Calculations on a free-standing 2D crystal of MoSe2 (molybdenum(IV) selenide) (strained -0.5% along both in-plane axes) with RPBE yield a strain energy per atom of 0.644 meV/atom and a mean in-plane 2D stress (positive = tensile) of -0.641 N/m.
With SevenNet-0 (machine-learned potential), we obtain for BaHfTi2O7 (Imma) a volume of 12.6 Å³/atom.
With HSE06@PBE, we obtain for HfSi3O8 (P3) a computed band gap E_g of 6.77 eV.
With PBEsol, we obtain for Li4GeO4 (P-1) (+2% biaxial strain in the (001) plane) a computed E_g (direct) of 4.095 eV.
With PBE, we obtain for K3Bi2PS6 (P-3m1) a crystallographic density D_x of 4.056 g/cm3, an average nearest-neighbour interatomic distance of 2.874 Å, a cell length a of 4.023 Å, a lattice parameter c of 22.16 Å and a mean bond length between the K site and its 6 nearest neighbours of 3.192 Å.
With r2SCAN, we obtain for InSc3O6 (Pm) (at 4 GPa) a cell length a of 5.928 Å, a b of 3.428 Å, a lattice parameter c of 6.384 Å, a crystallographic density D_x of 4.654 g/cm3, an average nearest-neighbour interatomic distance of 2.048 Å and a shortest O–neighbor distance in the first coordination shell of 1.967 Å.
Calculations on mullite-type Bi2Al4O9 ((001) in-plane biaxial strain of +1%) with PBEsol yield a volume of 12.1 Å³/atom. Measurements on unstrained Bi2Al4O9 (Pbam) find a volume of 11.87 Å³/atom (diffraction).
Calculations on CoCu3 (P-6m2) with PBE yield a mean density of states in a window of roughly ±0.2 eV centred on E_F of 0.574 states/eV per atom, a ⟨v_F⟩ of 4.747 10⁵ m/s, a spin polarisation in the vicinity of the Fermi level of -42.64 % and a largest atomic spin magnetic moment of 1.635 μB.